Task: estimate the DSH result for K$_{3}$NaSe$_{4}$O$_{10}$ in Pm (same cell size and shape as K$_{3}$NaS$_{4}$O$_{10}$).
Answer: computed electronic band gap 4.80 eV

Q: What does r²SCAN+rVV10 give for LaCuTe in P-6m2?
A: The density of states within about 0.2 eV of the Fermi energy is 0.200 states/eV per atom.

Q: What does HSE06 give for TaWSi$_{2}$C$_{4}$ in P3m1?
A: The density of states within about 0.2 eV of the Fermi energy is 0.228 states/eV per atom.

Task: estimate the GAM result for SnPb$_{4}$SeTe$_{4}$ in C2/m.
Answer: computed electronic band gap 0.73 eV

Q: What does PBEsol give for Ta4V4Al3Sn in P2/m?
A: The incompressibility is 182 GPa.

Q: What does OFR2 give for RuAuZnSn in F-43m?
A: The V/N is 16.1 Å3/atom.

Q: What does HSE06 give for CuHg2GaSe3S in Cm?
A: The electron effective mass is 0.07 m₀.

Task: estimate the DSH+SOC result for Tl$_{2}$PdCl$_{3}$Br in Amm2 (uniaxially strained by +1.6% along [001], zero transverse strain).
Answer: computed electronic band gap 3.37 eV

Task: estimate the MS-B86bl result for Ag10SiGe in Imm2.
Answer: V/N 16.9 Å3/atom

Task: estimate the HSE06 result for Cu5Si in P-62m (-1% uniaxial strain along [11-20]).
Answer: computed electronic band gap 0.00 eV

Task: estimate the r2SCAN result for CaMgSe$_{2}$ in R3m.
Answer: hole conductivity effective mass (directional harmonic mean) 0.442 m₀ and total-energy difference E − E_R-3m 81.17 meV per atom

Q: What does r2SCAN give for FePt$_{2}$Ni in P4/mmm?
A: The V/N is 13.5 Å3/atom.

Q: What does r2SCAN give for ordered CaAs$_{0.25}$P$_{2.75}$ in P1 (-2% (100) biaxial strain)?
A: The lowest zone-centre optic mode frequency (negative when imaginary) is 66.83 cm⁻¹, the average electronic part of the relative permittivity is 9.509 and the mean long-wavelength refractive index is 3.084.

Task: estimate the r2SCAN result for layered LiCoO2 in R-3m (+3.6% uniaxial strain along [1-100], other dimensions held).
Answer: computed electronic band gap 1.75 eV

Q: What does HSE12 give for AuPSeS in P1 (remark: doubtful: it includes the strain energy of another functional's geometry)?
A: The energy of mixing ΔE$_{mix}$ (reference states: AuPS$_{2}$ and AuPSe$_{2}$, both in space group Cm) is 3.386 meV per atom.

Task: estimate the HISS result for NaH$_{3}$N$_{3}$C$_{3}$O$_{3}$Cl in R3m.
Answer: computed E$_{g}$ (direct) 7.142 eV

Task: estimate the PBEsol result for Ti$_{2}$GaB$_{3}$ in Imm2.
Answer: incompressibility 202 GPa

Task: estimate the r2SCAN result for YAgO in P4/nmm (same cell size and shape as LaAgO).
Answer: mean NN distance 2.497 Å and mean distance d$_{avg}$ of the 4 nearest atoms from the Y site 2.279 Å

Task: estimate the HSE06 result for HfCuSi$_{2}$ in P4/nmm (-2.4% (001) biaxial strain) (remark: without LO-TO splitting).
Answer: ω$_{max}$(Γ) 370 cm⁻¹

Task: estimate the AM05 result for ZnMoN2 in P63/mmc.
Answer: V/N 9.6 Å3/atom

Task: estimate the PBEsol+DMFT result for RhAl$_{3}$S$_{6}$ in R-3.
Answer: computed electronic band gap 1.38 eV

Task: estimate the PBEsol+DMFT result for MoP in P-6m2.
Answer: largest long-lived d-shell local moment in the paramagnetic state 0.065 μ_B, largest equal-time local magnetic moment of any d shell 1.715 μ_B and quasiparticle mass enhancement 1.091

Q: What does DSH give for Mg$_{2}$CdZnTe$_{4}$ in P-42m?
A: The computed E$_{g}$ (direct) is 2.875 eV.

Task: estimate the MS2 result for CaAlGaSe$_{4}$ in Ama2.
Answer: computed E$_{g}$ (direct) 2.869 eV

Task: estimate the r2SCAN result for ordered Hf$_{0.75}$Zr$_{0.25}$B in Cm.
Answer: formation energy from the elements -0.76 eV atom⁻¹

Task: estimate the vdW-DF3-opt1 result for fluorite CaF$_{2}$ (shear strain of +3.38% between the [110] and [001] directions) (remark: without LO-TO splitting).
Answer: ω$_{max}$(Γ) 331 cm⁻¹
Experiment gives unstrained CaF2 (fluorite, Fm-3m) a highest zone-centre phonon of 320 cm⁻¹ (Raman spectroscopy).

Q: What does PBEsol give for Cd$_{2}$Zn$_{4}$Se$_{4}$STe in P1?
A: The formation energy from the elements is -0.60 eV atom⁻¹.

Task: estimate the r²SCAN+D3(BJ) result for YNiNS in R-3m.
Answer: theoretical density 4.891 g/cm³, mean NN distance 2.194 Å, lattice parameter a 3.648 Å, c lattice constant 34.23 Å and mean distance d$_{avg}$ of the 4 nearest atoms from the Ni site 2.091 Å

Q: What does PBEsol give for ZrSiO$_{4}$ in P6$_{3}$mc?
A: The formation energy from the elements is -3.03 eV atom⁻¹.
Experiment gives ZrSiO4 (zircon, I41/amd) a formation enthalpy of -2033.4 kJ/mol (298 K).

Q: What does HSE03+SOC give for LuNi$_{2}$Si$_{2}$ in I4/mmm (-1% axial strain in the [100] direction)?
A: The density of states within about 0.2 eV of the Fermi energy is 0.447 states/eV per atom, the strain energy E$_{s}$ is 0.859 meV per atom and the σ$_{uniaxial}$ (tensile > 0) is -1.856 GPa.

Task: estimate the r2SCAN result for chalcopyrite CdGeAs2 in I-42d (+3% uniaxial strain along [110], other dimensions held).
Answer: lowest zone-centre optic mode frequency (negative when imaginary) 48.61 cm⁻¹

Q: What does rVV10 give for In2Ga2STe3 in P3m1 (-1.5% biaxial strain in the (0001) plane)?
A: The lowest zone-centre optic mode frequency (negative when imaginary) is 16.82 cm⁻¹.